{"compound": "Mo6IrGe(111) slab", "space_group": "Pm-3", "method": "r2SCAN", "work function [eV]": 4.4}
{"compound": "AuSi3C4As", "space_group": "P3m1", "method": "r2SCAN", "bulk modulus [GPa]": 191}
{"compound": "SiSe2", "space_group": "I-42d", "method": "HSE06", "computed least direct gap [eV]": 3.33}
{"compound": "Sc5O7", "space_group": "C2/m", "method": "r2SCAN", "plasma energy in r2SCAN [eV]": 2.48, "resistivity at 300 K of a square wire 8 nm wide in r2SCAN [μΩ cm]": 42.7, "phonon-limited resistivity at 77 K by Ziman's formula in r2SCAN [μΩ cm]": 2.86, "Drude lifetime of the electrons at 300 K in r2SCAN [fs]": 14.2, "rise of the phonon-limited resistivity with temperature at 300 K in r2SCAN [% per K]": 0.480, "ratio of the highest to the lowest resistivity by direction in r2SCAN": 6.27}
{"compound": "HgZnSnTe4", "space_group": "I-4", "system": "temperature: 600, bands: hse06, carriers: electrons, doping: 19", "method": "strained cells' levels (r2SCAN, without spin-orbit coupling)", "electrons' deformation potential [eV]": 1.3}
{"compound": "ilmenite CdTiO3", "method": "r2SCANh", "net magnetic moment [μB/atom]": 0.0}
{"compound": "CuAuHg", "space_group": "F-43m", "method": "r2SCAN+rVV10", "spin polarisation of the current, negative for the minority spin [%]": 0.00, "root-mean-square Fermi velocity [10⁵ m/s]": 12.80, "lowest plasma frequency of any direction [eV]": 8.24, "resistivity times mean free path [10⁻¹⁶ Ω m²]": 9.4, "resistivity times mean free path, along the best axis [10⁻¹⁶ Ω m²]": 9.4, "resistivity times mean free path, along the worst axis [10⁻¹⁶ Ω m²]": 9.4}
{"compound": "ThCu5Sn", "space_group": "Pnma", "method": "r2SCAN+rVV10, from the Fermi surface", "mean plasma frequency [eV]": 2.14}
{"compound": "HfB2O5", "space_group": "P21/c", "method": "HSE06", "computed least direct gap [eV]": 6.43}
{"compound": "Ge4TeSe3", "space_group": "R3m", "method": "HSE06", "computed least direct gap [eV]": 0.39}
{"compound": "YTa2O5N", "space_group": "Pc", "method": "r2SCAN", "formation energy [eV/atom]": -3.1}
{"compound": "SrMo2O4", "space_group": "Pnma", "system": "temperature: 300", "method": "Boltzmann equation in PET-OMat, on a structure that the potential relaxed and DFT didn't", "share of the lattice thermal conductivity that is tunnelling between modes at 300 K by the Boltzmann equation in a learned potential [%]": 4.19, "share of the heat-carrying phonons' scattering that is by four-phonon collisions at 300 K by the Boltzmann equation in a learned potential [%]": 4.8, "free path beyond which half of the heat is carried at 300 K by the Boltzmann equation in a learned potential [nm]": 38.8, "lattice thermal conductivity along a at 300 K by the Boltzmann equation in a learned potential [W/(m K)]": 6.20, "lattice thermal conductivity along b at 300 K by the Boltzmann equation in a learned potential [W/(m K)]": 18.88, "lattice thermal conductivity along c at 300 K by the Boltzmann equation in a learned potential [W/(m K)]": 6.72}
{"compound": "CuTeCl5", "space_group": "P4/n", "system": "temperature: 300, bands: hse06, carriers: electrons, doping: 19", "method": "phonons at Γ and the response to a field (r2SCAN+U+rVV10)", "static permittivity, as AMSET was given it": 9.5, "polar phonon's effective energy [meV]": 29}
{"compound": "Mg2Ga", "space_group": "Pnma", "system": "compare: elements", "method": "LDA", "volume in LDA [Å³ per atom]": 18.95, "formation energy in LDA [eV per atom]": -0.141, "lab value": "Mg2Ga (P-62c): volume = 20.15 Å³/atom (diffraction), formation enthalpy = -35.1 kJ/mol (referred to solid Mg and solid Ga)"}
{"compound": "LiTiMoO4", "space_group": "P4_122", "method": "r2SCAN+U", "volume [Å³/atom]": 11}
{"compound": "CdZnTeSe", "space_group": "R3m", "system": "temperature: 300", "method": "Boltzmann equation in PET-MAD, on a structure that the potential relaxed and DFT didn't", "share of the lattice thermal conductivity that is tunnelling between modes at 300 K by the Boltzmann equation in a learned potential [%]": 0.89, "share of the heat-carrying phonons' scattering that is by four-phonon collisions at 300 K by the Boltzmann equation in a learned potential [%]": 19.3, "free path beyond which half of the heat is carried at 300 K by the Boltzmann equation in a learned potential [nm]": 121.6, "lattice thermal conductivity along a at 300 K by the Boltzmann equation in a learned potential [W/(m K)]": 8.06, "lattice thermal conductivity along b at 300 K by the Boltzmann equation in a learned potential [W/(m K)]": 8.06, "lattice thermal conductivity along c at 300 K by the Boltzmann equation in a learned potential [W/(m K)]": 6.83}
{"compound": "Hg2CdZnS4", "space_group": "I-4", "method": "r2SCAN+rVV10", "net magnetic moment [μB/atom]": 0.0}
{"compound": "HfTiO4", "space_group": "Pca2_1", "method": "Meep, on r2SCAN with the gap of HSE06", "efficiency of a flat lens's zone at 365 nm [%]": 82}
{"compound": "MgBeMn2Ga4Mo3O16", "space_group": "P3m1", "method": "HSE06", "largest atomic moment [μB]": 4.15, "magnetisation [T]": 0.00, "lead of parallel spins over the best other order [meV per magnetic atom]": -9}
{"compound": "PbZrMoO6", "space_group": "R3m", "method": "r2SCAN", "electronic permittivity by r2SCAN": 5.44}
{"compound": "Hf4Zr6Rh9AuSn2Bi8", "space_group": "P-4", "system": "temperature: 900, bands: hse06, carriers: electrons, doping: 19", "method": "AMSET without the carriers' screening of phonons (r2SCAN's bands fitted to HSE06's, with spin-orbit coupling)", "mobility of electrons at 900 K by AMSET [cm²/(V s)]": 9, "mobility of electrons at 900 K by AMSET along the second-best axis [cm²/(V s)]": 9, "share of polar phonons in the pure crystal's scattering of electrons at 900 K [%]": 95, "rate at which polar phonons scatter electrons in the pure crystal at 900 K [per ps]": 100.2, "mobility with 10¹⁹ electrons per cm³ at 900 K by AMSET [cm²/(V s)]": 8, "conductivity with 10¹⁹ electrons per cm³ at 900 K by AMSET [S/cm]": 13}
{"compound": "Ti6Fe7", "space_group": "I4/mmm", "method": "r2SCAN", "bulk modulus [GPa]": 173}
{"compound": "LiMgGa", "space_group": "P4/nmm", "method": "r2SCAN", "density [g/cm³]": 3.05, "energy above competing phases [meV/atom]": 115, "cohesive energy [eV/atom]": 2.20, "states at Fermi level [per eV per atom]": 0.37}
{"compound": "CdCN2", "space_group": "R-3m", "method": "the Bethe-Salpeter equation (on r2SCAN's bands)", "binding energy of the lowest singlet exciton by the Bethe-Salpeter equation [eV]": 0.366, "separation of the lowest singlet from the first that isn't dark [meV]": 366, "height of the lowest singlet exciton above the lowest triplet [meV]": 50.6}
{"compound": "LiNi2Sn", "space_group": "Fm-3m", "system": "spin-orbit: if heavy", "method": "the bands' velocities (r2SCAN, with PBEsol's spin-orbit correction)", "plasma energy in r2SCAN, with any correction for spin-orbit coupling [eV]": 6.42}
{"compound": "Bi2Mo3Te3(10-2) slab", "space_group": "P2_1/m", "method": "r2SCAN+rVV10", "surface energy [J/m2]": 0.2}
{"compound": "Sc3SiSe2(001) slab", "space_group": "Immm", "method": "r2SCAN", "surface energy [J/m2]": 0.7}
{"compound": "Tb3Cu3Sb4", "space_group": "I-43d", "method": "r2SCAN, of the electrons alone, at long wavelengths", "birefringence": 0.000, "refractive index": 4.787}
{"compound": "Cs2Pt3Se4", "space_group": "Fmmm", "method": "r2SCAN+rVV10", "bulk modulus [GPa]": 28}
{"compound": "Ga2Te5(10-1) slab", "space_group": "C2/m", "method": "r2SCAN+rVV10", "surface energy [J/m2]": 0.2}
{"compound": "KAu3SnSi2Te6", "space_group": "P312", "method": "r2SCAN+rVV10", "bulk modulus [GPa]": 26}
{"compound": "AgGaSi2As2P2(110) slab", "space_group": "P-4", "method": "r2SCAN", "remark": "may be polar", "surface energy [J/m2]": 0.7}